When InAlPBi (P222_1, orthorhombic) is calculated with GGA-PBEsol, the formation energy is -0.06 eV per atom. We ran r²SCAN+SOC on CoV (Pm-3m, cubic) and found that its net spin moment is 0.98 μB/atom. We ran optB88-vdW on In3SbTe2 (Immm, orthorhombic) (pressurized to 2 GPa) and found that its theoretical band gap E_g is 0.00 eV. We ran HSE06+BSE on ZnMg3O4 (Cmmm, orthorhombic) (+3.6% biaxial strain parallel to (001)) and found that its real part of the complex refractive index at 589 nm with excitonic effects is 1.938. When Y6Zn3Al2Ga (Immm) is calculated with HSE06 hybrid DFT, the formation energy is -0.50 eV per atom. We ran GGA-PBEsol on NbFePbSrO6 (F-43m, cubic) (remark: not the ground state) and found that its density of electronic states g(E) within roughly 0.4 eV on either side of the Fermi level is 0.227 states/eV per atom and its maximum zone-centre vibrational frequency of the computational cell is 746.8 cm-1. We ran B3PW91 on BaSiN2 (I-42d, tetragonal) and found that its theoretical band gap E_g is 3.66 eV. As measured, BaSiN2 (Cmce) has a band gap of 4.1 eV (powder, diffuse reflectance). We ran rev-vdW-DF2 on ZrHf2Sc9 (Immm, orthorhombic) (-2.25% uniaxial strain parallel to [010]) and found that its density of electronic states g(E) within roughly 0.4 eV on either side of the Fermi level is 1.573 states/eV per atom. When cubic ZrMnF6 (+0.5% biaxial strain parallel to (001)) is calculated with PBEsol+U, the net spin moment is 0.62 μB/atom. When ZrTiZn (I4mm) (on the lattice of ZrTiAg) is calculated with GGA-PBEsol, the minimum optical phonon frequency ω_min at the Γ point (imaginary modes negative) is 141.2 cm-1. When GaPtSc (P6_3/mmc, hexagonal) is calculated with GGA-PBEsol, the cell volume per atom is 16.6 Å^3/atom. When WC-type HfS is calculated with DFT-LDA, the density of electronic states g(E) within roughly 0.2 eV on either side of the Fermi level is 0.070 states/eV per atom. When VGeO4 (I-4, tetragonal) (-2% uniaxial strain parallel to [001]) is calculated with DFT-LDA, the density of electronic states g(E) within roughly 0.2 eV on either side of the Fermi level is 0.562 states/eV per atom, the spin polarisation of the electronic states near the Fermi level is 99.68 % and the highest spin moment of any atom is 0.875 μ_B. When Cd6TeSe5 (P31m) is calculated with GLLB-SC, the m_e* is 0.09 m_0. When B2 CoSi is calculated with HSE06 hybrid DFT, the formation energy is -0.33 eV per atom. When CoSi (FeSi type, P213) is measured, the formation enthalpy is -24 kcal/mol. When InScN2 (C2/m, monoclinic) (-1.2% uniaxial strain parallel to [001]) is calculated with HSE06 hybrid DFT, the theoretical lowest direct bandgap is 2.521 eV. When Ga4Ta4ScHf3 (I4mm, tetragonal) is calculated with r2SCAN meta-GGA, the cell volume per atom is 18.7 Å^3/atom. We ran GGA-PBEsol on Zn3AuCd2 (R-3m, rhombohedral) and found that its theoretical band gap E_g is 0.00 eV. We ran HSE06 hybrid DFT on Sn2Pt (Pnnm, orthorhombic) and found that its theoretical band gap E_g is 0.00 eV. When MgHgTeSe (Cm) is calculated with HSE06 hybrid DFT, the theoretical band gap E_g is 1.30 eV. When Fr5CuO2Se (P4/mmm) is calculated with r²SCAN+D3(BJ)-ATM, the formation energy is -1.12 eV per atom. We ran PET-MAD-S 1.6 (machine-learned potential) on Pd3PtGe4 (Pm) and found that its S-wave velocity of the polycrystalline material is 2.221 km/s and its θ_D from elastic constants is 292.3 K. We ran r2SCAN meta-GGA on TaSi3CGe3 (Pmm2, orthorhombic) and found that its cell volume per atom is 18.9 Å^3/atom. We ran HSE06 hybrid DFT on Os2SrO6 (P-31m, trigonal) (+1% biaxial strain parallel to (0001)) and found that its E(ε) − E(0) is 2.556 meV/atom and its avg. in-plane stress (+ = tension) is 2.924 GPa. When CuLi3 (Pmm2, orthorhombic) is calculated with GGA-PBEsol, the minimum optical phonon frequency ω_min at the Γ point (imaginary modes negative) is 62.42 cm-1. We ran HSE06 hybrid DFT on Rh2Sn3Pb (Fmm2) and found that its compression modulus is 118 GPa. We ran HSE06 hybrid DFT on In4TiN5 (I-4m2, tetragonal) and found that its cell volume per atom is 14.8 Å^3/atom. We ran PBEsol+D3(BJ) on RbSbTe2 (R3m, rhombohedral) and found that its theoretical band gap E_g is 0.58 eV. We ran DFT-LDA on Y2Se2Te (Immm, orthorhombic) and found that its formation energy is -1.75 eV per atom. We ran r2SCAN meta-GGA on AuCaO2 (C2/m, monoclinic) and found that its hole effective mass (harmonic mean over directions) is 0.633 m_0, its shear modulus (VRH average) is 40.45 GPa, its VRH Young's modulus is 107.5 GPa, its Poisson's ratio (Voigt–Reuss–Hill average) is 0.329, its polycrystalline longitudinal sound velocity is 4.472 km/s and its S-wave velocity of the polycrystalline material is 2.256 km/s. We ran HSE06 hybrid DFT on Mg2AgCa3 (P4/mmm, tetragonal) (in the Ca3AgIn2 lattice) and found that its theoretical band gap E_g is 0.00 eV. When Ga6N3PAs2 (P31m, trigonal) is calculated with HSE06 hybrid DFT, the formation energy is -0.14 eV per atom.